Simulation summary

According to r²SCAN, Mg3In2Si3O12 (space group P21/c) has an average volume per atom of 11.5 A^3/atom.
At the r²SCAN+rVV10 level, Ti2MoHg (space group Fm-3m) shows an average volume per atom of 16.6 A^3/atom.
According to r²SCAN, NbRh3Ga2 (space group P21/m) has an average volume per atom of 14.4 A^3/atom.
According to r²SCAN+U, BaMoO3 (space group P4/mmm) has an average volume per atom of 13.6 A^3/atom.
According to r²SCAN, BaPtSn (space group P213) has an average volume per atom of 30.5 A^3/atom.
According to vdW-DF-cx, SrIBr (space group P-3m1) has an average volume per atom of 40.8 A^3/atom.
According to r²SCAN, Zn3(AsO4)2 (space group R3) has an average volume per atom of 14.0 A^3/atom. In the lab, Zn3(AsO4)2 (P21/c) shows a volume of 11.87 Å³/atom (diffraction).
According to r²SCAN+rVV10, ScSb2 (space group P4/nmm) has an average volume per atom of 26.1 A^3/atom.
At the r²SCAN+rVV10 level, (H3O)8HgSn3Cl24·32H2O (space group P-1) shows an average volume per atom of 11.0 A^3/atom.
According to r²SCAN, NbV5Ni4Si2 (space group Imma) has an average volume per atom of 12.8 A^3/atom.
At the r²SCAN level, Mg35Se (space group Cm) shows an average volume per atom of 22.5 A^3/atom.
According to r²SCAN, SrGeO3 (space group I41/a) has an average volume per atom of 13.4 A^3/atom. When SrGeO3 (C2/c) is measured, the volume is 15.91 Å³/atom (293 K, diffraction).